Q: What does SevenNet-0 (machine-learned potential) give for TaNbPd$_{2}$ (P4/mmm)?
A: The V/N is 16.6 Å³/atom.

Task: estimate the PBEsol+D3(BJ) result for GeGaSbSe (P3m1) (remark: doubtful: it relaxed to a cell whose proportions differ from the given one's by over 8%).
Answer: V/N 24.9 Å³/atom

Experiment gives unstrained ZnO (P63mc) a volume of 11.90 Å³/atom (293 K, diffraction).
Task: estimate the r2SCAN+D3(BJ) result for wurtzite ZnO (+1% uniaxial strain along [1-100]).
Answer: V/N 11.7 Å³/atom

Task: estimate the HSE03 result for Nb$_{10}$MnRe (I4/mmm).
Answer: V/N 17.0 Å³/atom

Task: estimate the r2SCAN result for In$_{2}$Al$_{2}$AsSb$_{3}$ (P$\bar{4}$m2).
Answer: V/N 30.6 Å³/atom

Task: estimate the BLYP result for VNb$_{3}$ (P4/mmm).
Answer: V/N 17.7 Å³/atom

Task: estimate the r2SCAN+D3(BJ) result for F (Fmmm) (at 2 GPa) (remark: doubtful).
Answer: V/N 12.4 Å³/atom

Task: estimate the HSE06+D3(BJ) result for NbTe2Br2 (P-1).
Answer: V/N 27.3 Å³/atom

Q: What does vdW-DF3-opt2 give for TiMo5 (Cmmm)?
A: The V/N is 15.5 Å³/atom.

Task: estimate the r2SCAN result for SiSn (R$\bar{3}$m) (+1% uniaxial strain along [0001]).
Answer: V/N 27.2 Å³/atom

Experiment gives unstrained CaO (Fm-3m) a volume of 13.94 Å³/atom (298 K, diffraction).
Q: What does PBEsol give for lime (CaO) (+0.8% uniaxial strain along [110])?
A: The V/N is 13.7 Å³/atom.

In the lab, Ba3Mn2O8 (R-3m) shows a volume of 15.53 Å³/atom (295 K, diffraction).
Q: What does HSE06 give for Ba3Mn2O8 (R-3m)?
A: The V/N is 15.6 Å³/atom.

Q: What does HSE06+D3(BJ) give for Ca$_{3}$Sb$_{2}$S$_{4}$Te$_{2}$ (R$\bar{3}$m)?
A: The V/N is 24.8 Å³/atom.

Task: estimate the PBEsol0+SOC result for Zn$_{2}$Si$_{2}$PSb$_{3}$ (C2).
Answer: V/N 24.4 Å³/atom

Q: What does HISS give for LaAgTe (P4/nmm)?
A: The V/N is 30.0 Å³/atom.

Q: What does PET-OMat-S (machine-learned potential) give for Ti$_{4}$TaCo$_{3}$ (P4/mmm) (+1.6% uniaxial strain along [110])?
A: The V/N is 14.4 Å³/atom.